{"compound": "δ′-niobium nitride", "space_group": "P63/mmc, No. 194", "method": "DFT (PBEsol)", "remark": "without LO-TO splitting", "highest zone-center phonon [cm-1]": 662}
{"compound": "ordered In0.5Al0.5As0.5Sb0.5", "space_group": "Pmm2, No. 25", "system": "on the lattice of InAlPSb", "method": "DFT (PBEsol)", "remark": "without LO-TO splitting", "highest zone-center phonon [cm-1]": 342}
{"compound": "ZrSiGe2", "space_group": "P-4m2, No. 115", "method": "DFT (PBEsol)", "remark": "without LO-TO splitting", "highest zone-center phonon [cm-1]": 325}
{"compound": "ordered Ge1.5Si1.5Sb4", "space_group": "Pm, No. 6", "method": "PET-OMat-S (machine-learned potential)", "remark": "without LO-TO splitting", "highest zone-center phonon [cm-1]": 320}
{"compound": "NiAl2", "space_group": "P-3m1, No. 164", "system": "-2.4% uniaxial strain along [0001]", "method": "DFT (PBEsol)", "remark": "without LO-TO splitting", "highest zone-center phonon [cm-1]": 384}
{"compound": "YScInN3", "space_group": "I4mm, No. 107", "method": "MACE-MPA-0 (machine-learned potential)", "remark": "without LO-TO splitting", "highest zone-center phonon [cm-1]": 563}
{"compound": "NaP (sodium monophosphide)", "space_group": "P4/mmm, No. 123", "method": "DFT (PBEsol)", "remark": "without LO-TO splitting", "highest zone-center phonon [cm-1]": 285}
{"compound": "ordered MgGa0.5Al1.5O4", "space_group": "Cm, No. 8", "method": "MACE-MPA-0+D3(BJ) (machine-learned potential)", "remark": "without LO-TO splitting", "highest zone-center phonon [cm-1]": 807}
{"compound": "wurtzite aluminum antimonide", "method": "DFT (PBEsol)", "remark": "without LO-TO splitting", "highest zone-center phonon [cm-1]": 319, "observed": "AlSb (F-43m): highest zone-centre phonon 319 cm⁻¹ (infrared reststrahlen reflectivity)"}
{"compound": "Pb3Si3N8", "space_group": "R-3m, No. 166", "method": "PET-MAD-S 1.6 (machine-learned potential)", "remark": "without LO-TO splitting", "highest zone-center phonon [cm-1]": 788}
{"compound": "C2Si", "space_group": "P3m1, No. 156", "system": "-3.6% biaxial strain in the (0001) plane, other dimensions held", "method": "CHGNet 0.3.0 (machine-learned potential)", "remark": "without LO-TO splitting", "highest zone-center phonon [cm-1]": 956}
{"compound": "Pt2Mo-type VNi2", "space_group": "Immm", "system": "+2% uniaxial strain along [100]", "method": "DFT (PBEsol)", "remark": "without LO-TO splitting", "highest zone-center phonon [cm-1]": 274}